First-principles data

fcc palladium, ε_biax = -2% in the (001) plane by PW91 => volume per atom 15 Å³ per atom [measured: unstrained Pd (Fm-3m): volume = 14.75 Å³/atom (diffraction)]
CaF2-type cobalt disilicide, +1% uniaxial strain parallel to [111] by DFT (PBE) => volume per atom 13 Å³ per atom [measured: unstrained CoSi2 (Fm-3m): volume = 12.87 Å³/atom (diffraction)]
Ga2NP (space group R3m) by MACE-MPA-0 (machine-learned potential) => volume per atom 16 Å³ per atom
zincblende Si0.5Ge0.5 (space group F-43m) by PET-MAD-S 1.6 (machine-learned potential) => volume per atom 21 Å³ per atom
VWN2 (space group Pmm2), ε_biax = +0.8% in the (001) plane by SevenNet-l3i5 (machine-learned potential) => volume per atom 10 Å³ per atom
CoPd (space group Pm-3m) by DFT (PBEsol) => volume per atom 13 Å³ per atom
half-Heusler LuPtBi (space group F-43m) by DFT (PBEsol) => volume per atom 24 Å³ per atom
Ag2MnSnS4 (space group I-42m), +2% biaxial strain in the (001) plane by DFT (PBEsol) => volume per atom 23 Å³ per atom
Cd2Au (space group I4/mcm) by DFT (LDA) => volume per atom 20 Å³ per atom
rubidium tantalate (RbTaO3) (space group Amm2) by DFT (r2SCAN) => volume per atom 13 Å³ per atom [measured: RbTaO3 (C2/m): volume = 16.53 Å³/atom (diffraction)]
Ag (space group Im-3m) by AM05 => volume per atom 17 Å³ per atom [measured: Ag (Fm-3m): volume = 17.06 Å³/atom (diffraction)]
ordered Sn0.2Ge0.1Si0.7 (space group R3m), ε_biax = +1.5% in the (0001) plane by GFN1-xTB (tight binding) => volume per atom 25 Å³ per atom
AuAlSe2 (space group Pmn2_1), +2.4% uniaxial strain parallel to [100] by PBE+D3(BJ) => volume per atom 23 Å³ per atom
InGaAlP3 (space group Cm), -4.5% uniaxial strain parallel to [010] by DFT (PBE) => volume per atom 22 Å³ per atom
ordered Ba0.5Sr0.5HfO3 (space group Pmm2), ε_biax = +2% in the (100) plane by DFT (PBE) => volume per atom 15 Å³ per atom
Sc2Nb2CN3 (space group R-3m) by PET-MAD-S 1.6 (machine-learned potential) => volume per atom 11 Å³ per atom